crystal  symmetry  case  lab value  theory  remark  result
rutile titania  P42/mnm, no. 136  -  volume 10.39 Å³/atom (diffraction)  CHGNet 0.3.0 (machine-learned potential)  -  volume 11 Å³/atom
orthorhombic PbSi5C6  C222, no. 21  -  -  r2SCAN  -  bulk modulus 202 GPa
CaIn2Ga2  P-3m1  -  -  PBEsol  doubtful: the cell is unstable against strain in DFT  elastic constant C11 97.07 GPa; elastic constant C12 25.70 GPa; elastic constant C13 25.77 GPa; elastic constant C33 53.91 GPa; elastic constant C44 -70.62 GPa
tetragonal Zn4S2SeTe  P-4m2, no. 115  -  -  PBEsol  -  volume 22 Å³/atom
Hf2CN4  P-3m1  +2% uniaxial strain along [0001]  -  LDA  -  energy relative to the unstrained cell 4.040 meV/atom; uniaxial stress, positive in tension 5.662 GPa
trigonal Sc2NiGa3  P3m1, no. 156  -  -  r2SCAN  -  lowest optical phonon at the zone centre (negative if imaginary) 122.5 cm⁻¹
Ag3WO3F3  R3  -  -  PBEsol  -  lowest optical phonon at the zone centre (negative if imaginary) 40.51 cm⁻¹; mean electronic relative permittivity 4.614; long-wavelength refractive index (mean over directions) 2.148
ZnCd4SSe4  Imm2  +1.5% shear strain between [100] and [010]  -  HSE06  -  calculated band gap 1.6 eV